Computed values

Crystal & Symmetry & measured & Method & Remark & Highest zone-center phonon [cm⁻¹] \\
\hline
MnBi$_2$Te$_4$ & No. 166 & - & PET-OMat, harmonic, on a structure that the potential relaxed and DFT didn't & without LO-TO splitting & 143 \\
HfCs$_2$F$_6$ & No. 164 & - & PBE0 & without LO-TO splitting & 580 \\
γ-CuI & F-43m & highest zone-centre phonon = 133.3 cm⁻¹ (zinc blende (gamma), single crystal, 10 K, first-order Raman scattering) & r²SCANh & without LO-TO splitting & 128 \\
wolframite-type WMgO$_4$ & - & highest zone-centre phonon = 916.8 cm⁻¹ (wolframite, 298 K, highest Raman-active mode, Ag; infrared modes not listed, Raman spectroscopy) & PET-OMat, harmonic, on a structure that the potential relaxed and DFT didn't & without LO-TO splitting & 864 \\
chalcopyrite CdSiP$_2$ & - & - & LDA & without LO-TO splitting & 482 \\
trigonal ZrLi$_2$F$_6$ & - & - & BLYP & without LO-TO splitting & 546 \\
Nb$_2$CAs MAX phase & - & - & rev-vdW-DF2 & without LO-TO splitting & 612 \\
rock-salt CaSe & - & highest zone-centre phonon = 168 cm⁻¹ (single crystal, infrared reflection) & r²SCAN0 & without LO-TO splitting & 183 \\
ZrS$_3$ & No. 11 & highest zone-centre phonon = 525 cm⁻¹ (Raman) & r2SCAN & without LO-TO splitting & 541 \\
B3 AlSb & - & highest zone-centre phonon = 319 cm⁻¹ (infrared reststrahlen reflectivity) & HSE06 & without LO-TO splitting & 319 \\
Cu2ZnSnSe4 & I-42m & Cu2ZnSnSe4 (I-4): highest zone-centre phonon = 236 cm⁻¹ (powder, Raman) & PBE & without LO-TO splitting & 213 \\
zinc-blende InP & - & highest zone-centre phonon = 306.9 cm⁻¹ (zinc blende (B3), confocal micro-Raman) & PBEsol, harmonic, on the crystal relaxed again in that & without LO-TO splitting & 296 \\
rock-salt CaS & - & highest zone-centre phonon = 232 cm⁻¹ (infrared spectroscopy) & optB88-vdW & without LO-TO splitting & 229 \\
yttrium aluminum garnet (Al$_5$Y$_3$O$_{12}$) & - & highest zone-centre phonon = 857 cm⁻¹ (garnet, powder, 300 K, Raman spectroscopy) & r²SCANh & without LO-TO splitting & 877 \\
rock-salt TiN & - & - & r²SCAN+D4 & without LO-TO splitting & 530 \\
Li$_2$GeO$_3$ & No. 36 & - & MS2 & without LO-TO splitting & 837 \\